When Pd₃AuSn₂Sb₆ [R3̄] is calculated with r²SCAN, the V/N is 24 A^3/atom.

We ran r²SCAN on Cs₂FeH₅ [Cm] and found that its V/N is 18 A^3/atom.

We ran r²SCAN+rVV10 on RuRh₂Zn₅ [Pnma] and found that its V/N is 13 A^3/atom.

When Ba₇CaYFe [R3̄m] is calculated with r²SCAN, the V/N is 54 A^3/atom.

When alpha-CoV2O6 [C2/m] is calculated with r²SCAN+U, the V/N is 11 A^3/atom. Experimentally, CoV2O6 (C2) has a volume of 11.12 Å³/atom (diffraction).

When KCoO2 [Pca21] is calculated with r²SCAN+U, the V/N is 16 A^3/atom. In the lab, KCoO2 (P4/nmm) shows a volume of 14.36 Å³/atom (diffraction).

We ran r²SCAN on Ag₂HgCl₄ [P2₁/m] and found that its V/N is 25 A^3/atom.

When Na4MnCl5 [Cmcm] is calculated with r²SCAN+U+rVV10, the V/N is 22 A^3/atom.

We ran r²SCAN on Ti2CuAlB6 [Pmmm] (no spin) and found that its V/N is 9 A^3/atom.

We ran r²SCAN on Lu₁₀Mn₁₂CuC₁₈ [I4̄3m] and found that its V/N is 12 A^3/atom.

We ran r²SCAN on NaTa₃O₆ [Immm] and found that its V/N is 12 A^3/atom.

We ran r²SCAN+rVV10 on Hf₃Te₂S₄ [P3̄m1] and found that its V/N is 25 A^3/atom.

We ran r²SCAN on cubic perovskite TlNiF3 [Pm-3m] and found that its V/N is 14 A^3/atom.

We ran r²SCAN on LiBaSb [P63/mmc] and found that its V/N is 32 A^3/atom. Measurements on it find a volume of 31.22 Å³/atom (293 K, diffraction).

We ran r²SCAN on Li₃La₃Tl₂In [P6̄] and found that its V/N is 28 A^3/atom.

When KCH₃ [P6₃mc] is calculated with r²SCAN, the V/N is 13 A^3/atom.

We ran r²SCAN+rVV10 on RbTaSe3 [Cmc21] and found that its V/N is 28 A^3/atom.

We ran r²SCAN on CrMn [Fd-3m] and found that its V/N is 14 A^3/atom.

We ran r²SCAN on NbMnGe [P6̄2m] and found that its V/N is 15 A^3/atom. In the lab, it shows a volume of 14.94 Å³/atom (diffraction).

We ran r²SCAN+rVV10 on Rb₂PdUO₅ [P4/mmm] and found that its V/N is 16 A^3/atom.

When chalcopyrite AgInSe₂ is calculated with HSE06+D3, the V/N is 27 A^3/atom. In the lab, it shows a volume of 27.00 Å³/atom (diffraction).

When Ag₂Be₃S₄ [P4̄m2] is calculated with GGA-PBE, the V/N is 16 A^3/atom.

When KSrAu₂Si₂ [P6̄m2] is calculated with r²SCAN, the V/N is 26 A^3/atom.

We ran r²SCAN on V₂H₂O [P3̄m1] (no spin) and found that its V/N is 7 A^3/atom.

We ran r²SCAN on Mn₆FeIr₃ [I4₁md] and found that its V/N is 14 A^3/atom.

We ran r²SCAN on NaPrMn₂O₆ [R32] and found that its V/N is 10 A^3/atom.

We ran r²SCAN+U on Fe2VO5 [C2/c] and found that its V/N is 12 A^3/atom.

We ran r²SCAN on Cr2VSe4 [P2/m] and found that its V/N is 20 A^3/atom.

When Y3Mg3NiSi2 [P-62m] is calculated with r²SCAN, the V/N is 21 A^3/atom.

We ran r²SCAN on KInZrS4 [P21/m] and found that its V/N is 27 A^3/atom.

We ran HSE on CrMoO4 [Cmmm] and found that its V/N is 10 A^3/atom.

We ran r²SCAN on Li₂VH₄ [Pbam] and found that its V/N is 8 A^3/atom.